Calculated properties

In the lab, La2O3 (P-3m1) shows a highest zone-centre phonon of 408 cm⁻¹ (single crystal, Raman spectroscopy). When A-type La2O3 is calculated with DFT-PBEsol (remark: without LO-TO splitting), the highest phonon wavenumber at q = 0 (without LO–TO splitting) is 438 1/cm.
We ran DFT-PBE on vanadium molybdenum nitride (VMoN2) [P63/mmc, #194] (ordered, space group P-3m1, 25% unlike pairs) and found that its DOS near EF (about ±0.4 eV) is 0.444 states/eV per atom and its total energy with respect to the P3m1 configuration with 12% unlike-atom pairs is 4.353 meV atom⁻¹.